First-principles data

crystal & symmetry & case & method & remark & result & expt. \\
\hline
monoclinic molybdenum tantalum vanadium carbide (Mo$_2$TaVC$_2$) & Cm & - & PET-OMat-S (machine-learned potential) & - & average volume per atom 12.6 Å^3/atom & - \\
tetragonal Li$_2$AgPS$_4$ & I$\bar{4}$2m & - & GGA-PBEsol & - & lowest zone-center optical phonon frequency (negative if imaginary) 50.02 1/cm; ε$_∞$ (isotropic average) 5.619; isotropically averaged refractive index n(λ → ∞) 2.370; Δn (n$_e$ − n$_o$) -0.231 & - \\
orthorhombic rubidium gold chloride (Rb$_3$AuCl$_2$) & Immm & - & SG4 & - & calculated minimum direct band gap 3.349 eV & - \\
rhombohedral TaTe$_2$H & R3m & - & MACE-MPA-0+D3(BJ) (machine-learned potential) & - & shear modulus (VRH average) 31.68 GPa; polycrystalline Young's modulus (Hill) 79.93 GPa; single-crystal elastic constant C11 151.7 GPa; single-crystal elastic constant C12 54.00 GPa; single-crystal elastic constant C13 20.42 GPa; single-crystal elastic constant C33 65.63 GPa & - \\
BaPdAs2 & Cmcm & - & optB88-vdW & doubtful: it includes the strain energy of another functional's geometry & formation energy -0.77 eV atom⁻¹ & - \\
hexagonal Pd-Cu-Sn compound PdCu$_2$Sn$_2$ & P$\bar{6}$m2 & - & GGA-PBEsol & - & compression modulus 111 GPa & - \\
tetragonal Sc-Fe-Ga compound ScFeGa$_5$ & P4/mmm & - & PET-OMat-S (machine-learned potential) & without LO-TO splitting & highest phonon wavenumber at q = 0 (without LO–TO splitting) 284 1/cm & - \\
orthorhombic Mg$_2$Ba$_2$SeS$_3$ & Pmm2 & [001] axis strained uniaxially by +2% & r²SCAN+D3(BJ)-ATM & - & lowest zone-center optical phonon frequency (negative if imaginary) 48.77 1/cm; ε$_∞$ (isotropic average) 4.724; isotropically averaged refractive index n(λ → ∞) 2.173 & - \\
orthorhombic GeSe & Cmcm & - & rVV10 & - & electronic density of states near the Fermi level (within about 0.2 eV) 0.148 states/eV per atom & - \\
monoclinic potassium lead iodide (K$_2$PbI$_4$) & C2/m & - & HSE06 & - & calculated E$_{gap}$ 3.23 eV & - \\
β′-MoO$_3$ & - & (001) in-plane biaxial strain of -1% & CHGNet 0.3.0 (machine-learned potential) & - & average volume per atom 14.7 Å^3/atom & unstrained MoO3 (P21/c): volume 13.34 Å³/atom (diffraction) \\
hexagonal Zr-Pd-Ga compound ZrPdGa & P$\bar{6}$m2 & - & SG4 & - & formation energy -0.78 eV atom⁻¹ & - \\